Na5Sn2 [R-3m] by r2SCAN => ΔE_f -0.24 eV atom⁻¹
Bi2SnZn (211) surface [I-42d] by r²SCAN+rVV10 => surface energy 0.51 J m⁻²
Mg2SrAs2 [P-3m1] by TASK => computed bandgap 2.47 eV
Al2NiY [Cmcm] by r2SCAN => cell volume per atom 17.7 Å³/atom
Zr4N5 [C2/m] by r²SCAN, from the optical spectrum => Drude plasma energy ħω_p 2.76 eV
stibnite Sb2S3 [Pnma] by r²SCAN+rVV10 => net spin moment 0.00 μ_B/atom
MoCuO4-III by r2SCAN => bulk modulus B_0 105 GPa; vs expt.: bulk modulus = 62 GPa (γ, second-order Birch-Murnaghan fit, B' fixed at 4, high-pressure powder XRD)
cubic perovskite SrGeO3, bands: hse06, direction: fastest, kelvin: 300, field: 300, length: 50, mass: 0.22 by ensemble Monte Carlo (on r²SCAN's valleys corrected by HSE06, with an input set by hand) (remark: with an input chosen by hand, with imaginary phonons left out) => electron peak velocity v_peak 2.79 10⁷ cm/s, E-field to attain 90% of max. electron velocity 300 kV/cm, electron drift velocity at 300 kV/cm 2.50 10⁷ cm/s, average electron energy at 300 kV/cm 0.240 eV, transient electron drift velocity averaged over the initial 50 nm at 300 kV/cm 2.36 10⁷ cm/s, MC-simulated electron mobility μ_n along the applied field 380 cm²/(V s)
Mg2CdZnS4 [I-42m], (103) surface by r²SCAN+rVV10 => surface energy 0.86 J m⁻²
LiNbO2 [P63/mmc], temperature: 300 by PBEsol => lattice thermal conductivity along the most conductive direction at 300 K from the Boltzmann transport equation with PBEsol 29.57 W/m-K, directionally averaged isotopically pure lattice thermal conductivity κ_lat at 300 K from the Boltzmann transport equation with the PBEsol functional 21.72 W/m-K, four-phonon scattering fraction for heat-carrying phonons at 300 K (BTE, PBEsol) 14.9 %, thermal-conductivity-weighted median phonon mean free path Λ_50 at 300 K (Boltzmann transport, PBEsol) 23.3 nm, a-axis lattice thermal conductivity at 300 K (BTE, PBEsol) 29.57 W/m-K, PBEsol phonon thermal conductivity in the b direction at 300 K from Boltzmann transport theory 29.57 W/m-K
WC-type VN by r2SCAN => current spin polarization (I_maj − I_min)/(I_maj + I_min) 0.00 %, minimum plasma frequency over all directions 1.49 eV, largest principal value of the plasma frequency tensor 1.69 eV, product of bulk resistivity and electron mean free path 62.5 10⁻¹⁶ Ω m², ρ × λ (best axis) 57.5 10⁻¹⁶ Ω m², worst-axis ρλ product 75.7 10⁻¹⁶ Ω m²
beta-Sr2SiO4 [P21/c] by HSE06, of the electrons alone, at long wavelengths => optical anisotropy Δn 0.025, refr. index 1.724; vs expt.: refractive index = 1.756 (at 589 nm, greatest principal value, immersion)
HfLi2N2 [P-3m1] by HSE06 => computed bandgap 2.95 eV
CuLaBaS3 (100) surface [Pnma] by r2SCAN => surface energy 0.57 J m⁻²
LiAlTiO4 [P4322], temperature: 300 by r²SCAN+U+rVV10 => c-axis lattice thermal conductivity at 300 K from the Boltzmann transport equation with r2SCAN+U 9.18 W/m-K
GaSbO4 [Cmmm] by HSE06 => computed bandgap 3.05 eV
CdSnGeAsP [Pm] by HSE06 => ΔE_f -0.02 eV atom⁻¹
chalcopyrite BeSnAs2 [I-42d], temperature: 900, bands: hse06, carriers: holes, doping: 19 by phonons at Γ and the response to a field (r²SCAN) => AMSET input static dielectric constant ε_0 13.3, effective polar optical phonon energy ħω_po 29 meV
ZnMgO2 [Pna2_1], temperature: 900, bands: hse06, carriers: electrons, doping: 19 by AMSET without the carriers' screening of phonons (r²SCAN's bands fitted to HSE06's, with spin-orbit coupling) => μ_e (AMSET, 900 K) 15 cm²/(V s), AMSET electron mobility along the second-best axis at 900 K 15 cm²/(V s), Fröhlich scattering fraction for electrons in the impurity-free crystal at 900 K 89 %, inverse electron lifetime due to polar phonons in the impurity-free crystal at 900 K 292.4 per ps, electron drift mobility μ computed using AMSET at a carrier density of 10¹⁹ cm⁻³ and 900 K 13 cm²/(V s), electrical conductivity at an electron concentration of 10¹⁹ cm⁻³ and 900 K (AMSET) 21 S/cm
Nb2Ta3B6 [Cmmm] by r2SCAN => ΔE_f -0.85 eV atom⁻¹
antiperovskite PbNd3N (110) surface by r2SCAN => surface energy 0.98 J m⁻²
BaPdS2 [Cmcm] by r2SCAN => r2SCAN λ_ep at 0.1 e⁻/atom doping 0.30, r2SCAN logarithmically averaged phonon energy ħω_log with 0.1 added electrons per atom 15.4 meV, anisotropic T_c at a doping of 0.1 electrons per atom (r2SCAN) 0.0 K, r2SCAN superconducting transition temperature at a doping of 0.1 electrons per atom 0.0 K
Fe5Cu2Li5O12 [Imm2] by r²SCAN+U+rVV10 => bulk modulus B_0 147 GPa
GaAuZr [P-6m2] by PBEsol => ΔE_f -0.67 eV atom⁻¹
MnLa2O2Se2 [Cmc2_1] by r2SCAN => highest magnetic moment on any atom 4.23 μ_B, spontaneous magnetization 0.00 T, E(lowest non-FM order) − E(FM) -70 meV per magnetic atom
Cu3AsSe2S2 [C2], temperature: 300 by HSE06 => HSE06 lattice thermal conductivity κ_lat in the c direction at 300 K from the phonon Boltzmann equation 2.93 W/m-K
monoclinic Cr3Te4 by r2SCAN => bulk modulus B_0 53 GPa; vs expt.: bulk modulus = 43 GPa (powder, synchrotron XRD in diamond anvil cell to 30 GPa)
Hg2CuSe3 [Cc] by r2SCAN => density ρ 7.49 g/cc, ΔE vs. competing phases 29 meV per atom, D(E_F) 0.49 per eV per atom
ZrNdH4 [I4_1/amd] by r2SCAN => density ρ 5.93 g/cc, D(E_F) 0.204 per eV per atom
Al4Co2Mn [R-3m] by r2SCAN => G-modulus 92 GPa, modulus of elasticity 227 GPa
PdK2C2 [P-3m1] by Meep, on r²SCAN with the gap of HSE06 => wire-grid extinction ratio (ER) at λ = 248 nm 4.2 dB, transmission of the wire grid at 248 nm 33 %
Ni2CaGe2 [I4/mmm] by r2SCAN => phonon-limited resistivity at 300 K along the most conductive direction (r2SCAN, with any spin-orbit correction) 16.68 uOhm cm